First-principles data

With PBE, we obtain for In4AlGa3N7Sb (Pm) a theoretical band gap Eg of 0.0 eV. Calculations on NbTaO₅ (Pmc2₁) (uniaxial strain ∥ [100]: -3%) with HSE06@PBE yield a theoretical band gap Eg of 3.8 eV. With PBEsol, we obtain for ordered Hf₀.₅Zr₀.₅O₂ (Pc) (uniaxial strain ∥ [001]: +1.5%) a theoretical band gap Eg of 3.8 eV. Calculations on ordered Pt₂Si₀.₅Ge₀.₅ (P6̄m2) with rVV10 yield a theoretical band gap Eg of 0.0 eV. With PBEsol, we obtain for Na2GeO3 (Cmc21) a theoretical band gap Eg of 3.0 eV. With WC, we obtain for WTaSe₄ (Cmmm) a theoretical band gap Eg of 0.0 eV. Calculations on aluminum nitride (AlN) (F4̄3m) (uniaxial strain ∥ [001]: +2%) with GW (G₀W₀@PBE) yield a theoretical band gap Eg of 4.5 eV. When unstrained AlN (zinc blende, F-43m) is measured, the band gap is 5.34 eV (indirect). Calculations on Cd₃SeTe₂ (P3m1) (at p = 6 GPa) with PBEsol yield a theoretical band gap Eg of 0.4 eV. With HSE06, we obtain for Ga₂BAs₃ (P3m1) (+2% biaxial strain in (0001), no Poisson relaxation) a theoretical band gap Eg of 0.4 eV. With PBEsol, we obtain for Ag₄ScKO₄ (I4̄m2) (at p = 20 GPa) a theoretical band gap Eg of 1.1 eV. Calculations on SnHfSe₄ (P3̄m1) with rev-vdW-DF2 yield a theoretical band gap Eg of 0.4 eV. With HSE06@PBE, we obtain for B20 RuGe (P213) (at 8 GPa) (remark: doubtful: the step to a band edge, which was taken from another method's bands, may not hold here) a theoretical band gap Eg of 0.2 eV. In experiments on RuGe (B20 cubic, P213) at ambient pressure, the band gap is 0.15 eV (ceramic, electrical resistivity). Calculations on ScInSi2O7 (C2/c) with r2SCANh yield a theoretical band gap Eg of 5.2 eV. With HSE06@PBE, we obtain for Zn4SeS3 (P-43m) (at 15 GPa) a theoretical band gap Eg of 3.4 eV. With PBEsol, we obtain for Ga₂InYO₆ (P3̄m1) a theoretical band gap Eg of 1.9 eV. Calculations on In₂Cu₂AgNi (P6̄m2) with WC yield a theoretical band gap Eg of 0.0 eV. With HSE06, we obtain for InSc₂YN₄ (P2/m) (+3.6% equibiaxial strain in (001)) a theoretical band gap Eg of 1.8 eV. With PBEsol, we obtain for PbVS₂ (P6₃/mmc) (-3% equibiaxial strain in (112̄0)) a theoretical band gap Eg of 0.0 eV. Calculations on 2H-CuScO₂ (-2.4% equibiaxial strain in (101̄0)) with r2SCAN yield a theoretical band gap Eg of 2.5 eV. In experiments on unstrained CuScO2 (phase not stated), the optical gap is 3.3 eV. With PBEsol, we obtain for MgLu2S4 (Fd-3m) a theoretical band gap Eg of 1.8 eV. Calculations on PtNiTe₂ (P3̄m1) (at the lattice parameters of PdPtTe₂) with PBEsol yield a theoretical band gap Eg of 0.0 eV. With PBE, we obtain for V₃HfN₄ (Cmmm) (remark: doubtful) a theoretical band gap Eg of 0.0 eV. With HSE06, we obtain for rock salt barium sulfide a theoretical band gap Eg of 3.2 eV. When it is measured, the band gap is 3.8 eV (rock salt). With GW (G₀W₀@PBE), we obtain for cesium germanium iodide (CsGeI₃) (Pm3̄m) (at the lattice parameters of CsSnI₃) a theoretical band gap Eg of 1.3 eV. Experimentally, CsGeI3 (phase not stated) has a band gap of 1.6 eV (298 K, direct, p-type, approximate). Calculations on AgLiS₂ (Pnnm) with B3LYP yield a theoretical band gap Eg of 1.5 eV. Calculations on Co₂SiWO₇ (Cm) with B3LYP yield a theoretical band gap Eg of 3.7 eV. Calculations on a sheet of ZrSnSe3Te (+3% biaxial strain in its plane) with PBE yield a theoretical band gap Eg of 0.0 eV. Calculations on Ta2SnTiO8 (I-42m) with HSEsol yield a theoretical band gap Eg of 1.3 eV. Calculations on a 2D slab of FeScCl₆ (-1% in-plane biaxial strain) with HSE06 yield a theoretical band gap Eg of 3.1 eV. With PBE0, we obtain for TiSi7C8 (P3m1) (-4.5% biaxial strain in the (0001) plane) a theoretical band gap Eg of 1.7 eV. With PBE+D3(BJ), we obtain for selenium (Se) (Pm3̄m) a theoretical band gap Eg of 0.0 eV. In experiments on Se (P3121), the band gap is 1.8 eV (298 K). Calculations on ordered Mg₀.₅Cd₀.₅Se (R3m) with mBJ yield a theoretical band gap Eg of 2.3 eV.